First-principles data

According to r²SCAN, AgCdAlTe3 in Cm, monoclinic has a calculated Eg (direct) of 0.92 eV.
According to HSE, Li2SiSe3 in Cmc2_1, orthorhombic has a calculated Eg (direct) of 3.46 eV.
According to r2SCAN+rVV10, MgSb2Te4 in R-3m, rhombohedral has a calculated Eg (direct) of 0.61 eV.
According to HSE, BiAlO3 in Pcca, orthorhombic has a calculated Eg (direct) of 3.56 eV, a calculated E_gap with SO coupling of 3.30 eV, a mass density of 7.05 g/cc and a formation energy ΔEcp relative to the most competing phases of 49 meV/atom. As measured, BiAlO3 (perovskite, R3c) has a density of 8.201 g/cm³ (from unit-cell volume).
At the HSE level, Na5Gd4Si4O16F in I-4, tetragonal shows a calculated Eg (direct) of 6.55 eV.
According to r2SCAN+U, SrRuO4 in I41/a has a calculated Eg (direct) of 1.36 eV and a calculated E_gap with SO coupling of 1.30 eV.
According to HSE, SrB4O7 (strontium tetraborate) in Pmn2_1, orthorhombic has a calculated Eg (direct) of 9.56 eV, a calculated E_gap with SO coupling of 9.18 eV, a mass density of 4.02 g/cc and a formation energy ΔEcp relative to the most competing phases of -6 meV/atom. Experimentally, it has an optical gap of 10.33 eV (orthorhombic Pmn21, optical absorption edge) and a density of 4.01 g/cm³ (orthorhombic, single crystal).
At the HSE level, NaInSe2 in Fd-3m, cubic shows a calculated Eg (direct) of 2.13 eV.